First-principles data

When a neutral K-site vacancy (VK) in KBBF (Be$_2$KBO$_3$F$_2$) (vs. pure elements, 36 atoms/cell) is calculated with PBE, the formation enthalpy is 6.23 eV.
When Al incorporated on the Ge sublattice (AlGe) (site 1 of 2) in trigonal ScGe$_2$SbTe$_5$ in P3m1, #156 (1 of 8 replaced) is calculated with rVV10, the length of lattice vector a is 4.275 angstrom, the c is 17.27 angstrom, the average bond length at the dopant site (6 nearest neighbors) is 2.985 angstrom and the relative change in volume per atom is -0.466 %.
When a (11-20)-oriented surface of rhombohedral TiLa$_2$MgO$_6$ in R-3, #148 (11.1 Å thick film) is calculated with PBEsol, the average nearest-neighbor distance is 2.017 angstrom, the slab thickness between the outermost nuclei is 10.21 angstrom and the separation of the closest pair of atoms is 1.819 angstrom.
When a film with its surfaces parallel to the (010) planes of Sn$_8$AuPd (~12 Å thick, indexed on the ordered crystal's axes, outermost Sn replaced by Sb) is calculated with PBE (remark: doubtful), the average DOS within approximately ±0.2 eV of the Fermi level is 0.490 states/eV per atom.
When a neutral Hf-site vacancy (VHf) (next to 3 Hf, 12 Mo and 1 Zr) in rhombohedral Mo$_8$ZrHf$_3$ in R3m, #160 (vs. pure elements, 36 atoms/cell) is calculated with r2SCAN (remark: doubtful: it includes the strain energy of another functional's geometry), the formation enthalpy is 5.74 eV.
When monoclinic GaAlAs$_2$ in Cm, #8 is calculated with HSE06, the computed electronic band gap is 1.89 eV.
When a 2D form of monoclinic BiSb$_3$Te$_6$ in Cm, #8 (3-layer stack) is calculated with HSE06, the computed electronic band gap is 0.51 eV. Experiment gives bulk BiSb3Te6 (alloy, R-3m) a band gap of 0.17 eV (FTIR absorption edge).
When the (100) surface of K4OI2 in I4/mmm (5.4 Å film) is calculated with MACE-MPA-0 (machine-learned potential), the surface energy is 0.17 J/m².
When vanadium incorporated on the P sublattice in orthorhombic PAsO$_4$ in Pnma, #62 (1 of 8 replaced) is calculated with r2SCAN+D3(BJ), the length of lattice vector a is 8.360 angstrom, the lattice parameter b is 5.096 angstrom, the c is 7.165 angstrom, the average bond length at the dopant site (4 nearest neighbors) is 1.708 angstrom and the relative change in volume per atom is 1.714 %.
We ran PBEsol on a (100)-oriented surface of TlSe-type InTlS$_2$ in I4/mcm, #140 (3.9 Å thick film) and found that its surface energy is 0.23 J/m².
When TaWMo in P3m1 is calculated with PBE, the E$_{form}$ is -0.10 eV per atom.
When the (001) surface of RuPd2NiGe2 in P-4m2 (12.8 Å film) is calculated with MACE-MPA-0 (machine-learned potential), the surface energy is 1.13 J/m².
We ran MS2 on YLuSi2O7 in C2 (remark: doubtful: it includes the strain energy of another functional's geometry) and found that its E$_{form}$ is -3.42 eV per atom.
We ran LDA on a (11-20)-oriented surface of rhombohedral LuNaS$_2$ in R-3m, #166 (7.6 Å thick film) and found that its computed electronic band gap is 2.39 eV.
We ran r2SCAN on Au incorporated on the Mg sublattice (AuMg) (site 2 of 2) in high-temperature clinoenstatite (MgSiO$_3$) (1 of 8 replaced) and found that its length of lattice vector a is 10.18 angstrom, its lattice parameter b is 8.935 angstrom, its c is 5.347 angstrom, its average bond length at the dopant site (6 nearest neighbors) is 2.304 angstrom and its relative change in volume per atom is 4.364 %.
We ran PBEsol on rhombohedral ZnMgSe$_2$ in R3m, #160 and found that its harmonic mean of the directional hole effective masses is 0.302 m_0.